Computed values

The (100) surface of Cd2Sn2SbP3 (space group C2) (ending in half a plane of P over Cd, from the bulk band edges) was studied in HSE06, where its E<sub>vac</sub> − E<sub>VBM</sub> equals 5.38 eV.

The (0001) face of Mo<sub>3</sub>Se<sub>4</sub>S<sub>2</sub> (space group P3m1) (outermost layer Se, subsurface Mo, Se, Se, Mo, Se and S, from the bulk band edges) was studied in r2SCAN+rVV10, where its E<sub>vac</sub> − E<sub>VBM</sub> equals 5.30 eV.

The (100) surface of ZnTa2O6 (space group P42/mnm) (ending in 3 O over ZnTa2, from the bulk band edges) was studied in r²SCAN, where its E<sub>vac</sub> − E<sub>VBM</sub> equals 7.96 eV.

The (001) face of PbS<sub>3</sub> (space group P2<sub>1</sub>/m) (outermost layer S, subsurface S and S, from the bulk band edges) was studied in HSE06, where its E<sub>vac</sub> − E<sub>VBM</sub> equals 5.09 eV.

Within r2SCAN+U, the (0001) face of CuCoO<sub>3</sub> (space group R-3) (outermost layer Cu, subsurface 3 O, from the bulk band edges) is found to have an E<sub>vac</sub> − E<sub>VBM</sub> of 6.21 eV.

The (010) face of HgZnS<sub>2</sub> (space group Cm) (outermost layer HgZnS<sub>2</sub>, subsurface HgZnS<sub>2</sub>, from the bulk band edges) was studied in r²SCAN, where its E<sub>vac</sub> − E<sub>VBM</sub> equals 5.93 eV.

The (102) face of Ba<sub>2</sub>Si<sub>3</sub>O<sub>8</sub> (space group P2<sub>1</sub>/c) (outermost layer Ba, subsurface O and O, from the bulk band edges) was studied in HSE06, where its E<sub>vac</sub> − E<sub>VBM</sub> equals 5.09 eV.

Within r2SCAN+rVV10, the (210) face of rocksalt PbTe (outermost layer half a plane of PbTe, subsurface PbTe, from the bulk band edges) is found to have an E<sub>vac</sub> − E<sub>VBM</sub> of 4.79 eV. Experimentally, PbTe (Fm-3m) has an ionisation energy of 4.9 eV (photoemission threshold).

The (100) face of piemontite (Ca<sub>2</sub>MnAl<sub>2</sub>Si<sub>3</sub>O<sub>12</sub>(OH)) (outermost layer Ca, subsurface O, O and O, from the bulk band edges) was studied in r2SCAN+U, where its E<sub>vac</sub> − E<sub>VBM</sub> equals 5.37 eV.

Within r²SCAN, the (101) face of Ca<sub>4</sub>FeN<sub>4</sub> (space group Ibca) (outermost layer half a plane of N, subsurface CaN, from the bulk band edges) is found to have an E<sub>vac</sub> − E<sub>VBM</sub> of 3.16 eV.

The (100) surface of SrBr2 (space group Pnma) (ending in Br over Br and Sr, from the bulk band edges) was studied in HSE06, where its E<sub>vac</sub> − E<sub>VBM</sub> equals 7.49 eV.

The (100) face of Sn<sub>2</sub>S<sub>3</sub> (space group P2<sub>1</sub>/m) (outermost layer S (out of SnS), subsurface Sn, from the bulk band edges) was studied in HSE06, where its E<sub>vac</sub> − E<sub>VBM</sub> equals 6.26 eV. Experiment gives Sn2S3 (Pnma) an ionisation energy of 4.66 eV (single crystal, XPS valence band edge and secondary electron cutoff).

Within r²SCAN, the (001) face of Y<sub>4</sub>Zr<sub>3</sub>O<sub>12</sub> (space group P-1) (outermost layer 2 O, subsurface Zr, from the bulk band edges) is found to have an E<sub>vac</sub> − E<sub>VBM</sub> of 6.97 eV.

Within r2SCAN+rVV10, the (100) face of Bi(TeO<sub>3</sub>)I (space group P2<sub>1</sub>/c) (outermost layer I, subsurface Te, from the bulk band edges) is found to have an E<sub>vac</sub> − E<sub>VBM</sub> of 6.46 eV.

Within r2SCAN+U, the (11-20) surface of SrNiF6 (space group R-3m) (ending in 2 F over SrNiF2, from the bulk band edges) is found to have an E<sub>vac</sub> − E<sub>VBM</sub> of 9.73 eV.

Within r2SCAN+rVV10, the (010) face of BaSnS<sub>2</sub> (space group P2<sub>1</sub>/c) (outermost layer BaS, subsurface Sn, from the bulk band edges) is found to have an E<sub>vac</sub> − E<sub>VBM</sub> of 3.93 eV.